{"formula": "Gd3Co6Ge2", "sg": "Im-3m", "xc": "PBE+U", "net magnetization [μ_B/atom]": 1.60}
{"formula": "GaSb", "sg": "P4/mmm", "case": "in the unit cell of AlSb", "xc": "CHGNet 0.3.0 (machine-learned potential)", "remark": "without LO-TO splitting", "highest-frequency Γ mode without LO–TO splitting [cm^-1]": 52, "experimental value": "GaSb (F-43m): highest zone-centre phonon = 226 cm⁻¹ (by Raman scattering, on a bulk sample)"}
{"formula": "V2TaTiC4", "sg": "C2/m", "xc": "PET-OMat-S (machine-learned potential)", "isotropic shear modulus μ (Hill approximation) [GPa]": 176.7, "isotropic Young's modulus in the Voigt–Reuss–Hill (VRH) scheme [GPa]": 437.5, "Poisson's ratio (Voigt–Reuss–Hill average)": 0.238, "longitudinal sound velocity vl (polycrystalline) [km/s]": 8.035, "transverse sound velocity vt of the polycrystalline aggregate [km/s]": 4.712, "Debye temperature from elastic wave velocities [K]": 724.9}
{"formula": "V2TiWO8", "sg": "P2/m", "xc": "DFT (PBE)", "shortest V–neighbor distance in the first coordination shell [Å]": 1.904, "longest center-to-vertex distance in the V coordination polyhedron [Å]": 2.030}
{"formula": "GeSi4", "sg": "R3m", "case": "+3% uniaxial strain along [11-20], other dimensions held", "xc": "SevenNet-l3i5 (machine-learned potential)", "strain energy [meV atom⁻¹]": 8.584, "stress along the uniaxial loading direction (positive for tension) [GPa]": 4.253}
{"formula": "VTaK2O6", "sg": "Amm2", "case": "-0.75% (001) biaxial strain", "xc": "PET-OMAD-S (machine-learned potential)", "volume per atom [Å³/atom]": 12.1}
{"formula": "NbVAs2Cl2", "sg": "P2/m", "xc": "HSE06 hybrid DFT", "maximum site-projected spin moment [Bohr magnetons]": 2.072}
{"formula": "Ga5InP2As4", "sg": "Pm", "xc": "PET-OMAD-S (machine-learned potential)", "heat of formation [eV per atom]": -0.30}
{"formula": "Ca4NSbBr2", "sg": "I-4m2", "case": "at 3 gigapascals", "xc": "optB86b-vdW", "calculated energy gap [eV]": 1.24}
{"formula": "SiGe", "sg": "Pmm2", "case": "+2.4% biaxial strain in the (001) plane", "xc": "DFT (PBE)", "longest center-to-vertex distance in the Ge coordination polyhedron [Å]": 2.505, "(001) out-of-plane strain [%]": -1.724}
{"formula": "tsumgallite (GaHO2)", "xc": "DFT (PBE)", "ρ_calc [g cm⁻³]": 4.986, "⟨dNN⟩ [Å]": 1.407, "unit-cell parameter a [Å]": 9.948, "lattice constant b [Å]": 3.015, "c [Å]": 4.562, "avg. NN distance at the Ga site (6 neighbors) [Å]": 2.025, "experimental value": "density = 5.23 g/cm³ (orthorhombic, 298 K), a = 9.779, b = 2.966, c = 4.516 Å (diffraction, on the paper's own axes)"}
{"formula": "TlGaSSe", "sg": "P3m1", "xc": "PET-OMat-S (machine-learned potential)", "remark": "doubtful: it includes the strain energy of another functional's geometry", "heat of formation [eV per atom]": -0.32}